{"formula": "HgPbS2", "sg": "P-6m2", "xc": "rev-vdW-DF2", "length of lattice vector a [Å]": 4.179, "unit-cell edge length c [Å]": 17.20, "mass per unit volume [g/cm^3]": 6.023, "average nearest-neighbor distance ⟨dNN⟩ [Å]": 2.602}
{"formula": "GeSi2N4", "sg": "Pm", "case": "(100) biaxial strain, ε = -1.2%", "xc": "GGA-PBE", "length of lattice vector a [Å]": 7.834, "length of lattice vector b [Å]": 2.950, "unit-cell edge length c [Å]": 7.719, "mass per unit volume [g/cm^3]": 3.945, "average nearest-neighbor distance ⟨dNN⟩ [Å]": 1.756, "d_min(N–first shell) [Å]": 1.719}
{"formula": "monoclinic barium bismuth oxide", "sg": "C2/m", "xc": "r²SCAN", "length of lattice vector a [Å]": 10.65, "length of lattice vector b [Å]": 6.156, "unit-cell edge length c [Å]": 6.214, "mass per unit volume [g/cm^3]": 7.881, "average nearest-neighbor distance ⟨dNN⟩ [Å]": 2.262, "interaxial angle β in the conventional cell [deg]": 125.3, "experimental value": "a = 6.182, b = 6.136, c = 8.663 Å (monoclinic distorted perovskite, ceramic, 300 K, X-ray powder diffraction, on the paper's own axes); BaBiO3 (orthorhombic): density = 7.88 g/cm³"}
{"formula": "Y4Pd4AlBi", "sg": "P4/m", "xc": "GGA-PBE", "length of lattice vector a [Å]": 7.596, "unit-cell edge length c [Å]": 3.883, "mass per unit volume [g/cm^3]": 7.539, "average nearest-neighbor distance ⟨dNN⟩ [Å]": 2.852, "d_min(Y–first shell) [Å]": 2.863, "longest center-to-vertex distance in the Y coordination polyhedron [Å]": 3.449}
{"formula": "Mo6PtAl", "sg": "Pm-3", "xc": "GGA-PBE", "length of lattice vector a [Å]": 4.991, "mass per unit volume [g/cm^3]": 10.65, "average nearest-neighbor distance ⟨dNN⟩ [Å]": 2.536}
{"formula": "Cu3Sn", "sg": "P63/mmc", "case": "[1-100] axis strained uniaxially by +3%", "xc": "r²SCAN", "length of lattice vector a [Å]": 5.640, "mass per unit volume [g/cm^3]": 9.051, "average nearest-neighbor distance ⟨dNN⟩ [Å]": 2.610, "d_min(Sn–first shell) [Å]": 2.717, "longest center-to-vertex distance in the Sn coordination polyhedron [Å]": 2.824, "strain averaged over the two transverse directions [%]": -1.034, "experimental value": "unstrained Cu3Sn (orthorhombic Cu3Ti type, Pmmn): density = 8.9 g/cm³"}
{"formula": "Li2MgSnGe2", "sg": "R3m", "xc": "GGA-PBE", "length of lattice vector a [Å]": 4.500, "unit-cell edge length c [Å]": 22.06, "mass per unit volume [g/cm^3]": 3.890, "average nearest-neighbor distance ⟨dNN⟩ [Å]": 2.679}
{"formula": "Li2AgCrF6", "sg": "P21/c", "xc": "PBE+U", "length of lattice vector a [Å]": 5.445, "length of lattice vector b [Å]": 5.317, "unit-cell edge length c [Å]": 9.877, "interaxial angle β in the conventional cell [deg]": 120.9}
{"formula": "ordered W0.25Mo0.75C", "sg": "P63/mmc", "case": "(0001) biaxial strain, ε = -1.2%", "xc": "r²SCAN", "length of lattice vector a [Å]": 5.763, "unit-cell edge length c [Å]": 5.741, "mass per unit volume [g/cm^3]": 10.45, "average nearest-neighbor distance ⟨dNN⟩ [Å]": 2.194, "d_min(W–first shell) [Å]": 2.192, "longest center-to-vertex distance in the W coordination polyhedron [Å]": 2.192}
{"formula": "FeNiB", "sg": "Ima2", "case": "(001) biaxial strain, ε = +1.2%", "xc": "GGA-PBEsol", "length of lattice vector a [Å]": 4.237, "length of lattice vector b [Å]": 5.049, "unit-cell edge length c [Å]": 4.903, "mass per unit volume [g/cm^3]": 7.938, "average nearest-neighbor distance ⟨dNN⟩ [Å]": 2.121, "d_min(Fe–first shell) [Å]": 2.129}
{"formula": "Tl2Te5", "sg": "I4/m", "xc": "GGA-PBEsol", "length of lattice vector a [Å]": 7.965, "unit-cell edge length c [Å]": 7.401, "mass per unit volume [g/cm^3]": 7.404, "average nearest-neighbor distance ⟨dNN⟩ [Å]": 2.923}
{"formula": "Au2AgIn", "sg": "P-6m2", "case": "at 0.5 GPa", "xc": "LDA", "length of lattice vector a [Å]": 4.184, "unit-cell edge length c [Å]": 16.12, "mass per unit volume [g/cm^3]": 12.57, "average nearest-neighbor distance ⟨dNN⟩ [Å]": 2.705}